Computed values

formula  space group  system  theory  remark  ionization potential [eV]  experiment
trigonal Al2NP (11-20)  P3m1, No. 156  8.7 Å film  revPBE  -  5.0  -
α-MgH2 (001)  -  9.0 Å film  HSE06  -  6.2  -
rock-salt KF (110)  -  16.9 Å film  PBE+D3(BJ)  -  5.6  KF (Fm-3m): ionisation energy = 10.44 eV (photoelectric threshold)
ZrO2  -  (101)-cut slab, about 15 Å thick  PBE  -  6.9  -
WMo2S4TeSe  -  atomically thin sheet  PBE+rVV10L  doubtful  5.3  -
orthorhombic Ga2AlPAs2 (010)  Imm2, No. 44  12.0 Å film  PBE  -  5.1  -
Ca2PbO4  Pbam  (010) surface, 4.9 Å film  MS2  -  5.0  -
zinc-blende AlP (110)  F-43m, No. 216  5.8 Å film  LDA  -  5.7  -
cubic ZnO (110)  F-43m, No. 216  6.5 Å film  PBE  -  6.0  ZnO (P63mc): ionisation energy = 8 eV (approximate)
tetragonal SiO2 (110)  I-4, No. 82  6.3 Å film  LDA  -  8.4  SiO2 (amorphous): ionisation energy = 9.4 eV
tetragonal ordered Mg0.5Zn0.5O (001)  I41/amd, No. 141  6.4 Å film  PBEsol  -  4.5  -
orthorhombic B3Sb2As (100)  Imm2, No. 44  3.6 Å film  LDA  -  5.2  -
rhombohedral CrSiTe3  R-3, No. 148  atomically thin sheet, 2 layers  vdW-DF-cx  -  5.1  -
monoclinic ordered Zr0.5Ti0.5S2 (010)  P21/m, No. 11  7.3 Å film  PBE  -  6.0  -
3R-MoS2  -  atomically thin sheet, 2 layers  optB86b-vdW  doubtful  5.6  MoS2 (2H monolayer, P63/mmc): ionisation energy = 6.02 eV (monolayer, UPS)
hexagonal BiTeCl  P63mc, No. 186  atomically thin sheet, 3 layers  PBE+D3(BJ)  doubtful  4.2  -
TiCrCl6  -  sheet  PBEsol  -  5.2  -
BiSbTe3  -  neutral Te vacancy defect (next to 1 Bi and 2 Sb) in a sheet, 20-atom cell  revPBE+D3(BJ)  doubtful  4.5  -
trigonal Cd3S2Se (11-20)  P3m1, No. 156  6.4 Å film  LDA  -  6.0  -
monoclinic ordered In0.2Ga0.8P (010)  Cm, No. 8  7.8 Å film  PBEsol  -  5.3  -
InAs  -  (110)-cut slab, about 11 Å thick, with Sb for the outermost As  PBEsol  -  4.5  -
rutile TiO2  P42/mnm  (100) surface, 9.3 Å film  PBE  -  7.7  TiO2 (P42/mnm): ionisation energy = 8.2 eV ((110) face)
Mg2SnBr6  -  neutral Sn-on-Mg antisite defect in a sheet, 27-atom cell  PBE  -  6.3  -
tetragonal ordered K0.5Na0.5H (110)  P4/mmm, No. 123  15.4 Å film  rSCAN  -  3.9  -